{"compound": "monoclinic TaCO4", "space_group": "C2/m", "method": "r2SCAN+rVV10", "V/N [A^3/atom]": 10.7}
{"compound": "Cu2CoSe3", "space_group": "Pc", "method": "r2SCAN+rVV10", "V/N [A^3/atom]": 17.0}
{"compound": "Ni3Ga2Ge", "space_group": "P212121", "method": "DFT (r2SCAN)", "V/N [A^3/atom]": 12.3}
{"compound": "W3C2", "space_group": "Amm2", "method": "DFT (r2SCAN)", "V/N [A^3/atom]": 11.6}
{"compound": "InBi", "space_group": "P4/nmm", "observed": "volume 29.88 Å³/atom (diffraction)", "method": "DFT (r2SCAN)", "V/N [A^3/atom]": 31.6}
{"compound": "BaTiP2", "space_group": "Pnma", "method": "DFT (r2SCAN)", "V/N [A^3/atom]": 24.1}
{"compound": "cubic YAu3P2", "space_group": "Fd-3m", "method": "r2SCAN+rVV10", "V/N [A^3/atom]": 19.4}
{"compound": "BaTcO3", "space_group": "P63/mmc", "method": "hybrid DFT (HSE06)", "V/N [A^3/atom]": 13.8}